[GW (G₀W₀@HSE06)] CoCl3 (space group C2/m): optical absorption threshold at 10 per micron = 4.686 eV, reflectance at 589 nm = 13.31 %, real refractive index (589 nm) = 2.149, k (589 nm) = 0.000, real refractive index (193 nm) = 2.309, k (193 nm) = 1.600
[PET-OMat-S (machine-learned potential)] LiLuS2 (space group R-3m) (remark: without LO-TO splitting): highest phonon wavenumber at q = 0 (without LO–TO splitting) = 286 1/cm
[r2SCAN+rVV10] Sn5Ge3O8 (space group P4mm), +0.75% biaxial strain in the (001) plane: average volume per atom = 16.0 Å³/atom
[MACE-MPA-0 (machine-learned potential)] Co1 Cu1 Se4 Sn1 (space group Imma) (remark: without LO-TO splitting): highest phonon wavenumber at q = 0 (without LO–TO splitting) = 246 1/cm
[PBE0] La4 O12 Ti3 (space group R-3): theoretical band gap Eg = 5.27 eV; vs measured: band gap = 3.95 eV (powder, diffuse reflectance onset)
[DFT-PBEsol] K2VBr6 (space group Fm-3m), spins ferromagnetic: net magnetization = 0.11 μB/atom
[rVV10] C6H14O5 (space group C2), at 3 GPa: electron effective mass = 3.27 m_0
[DFT-r2SCAN] Ta3WAs4 (space group Cc): average volume per atom = 17.5 Å³/atom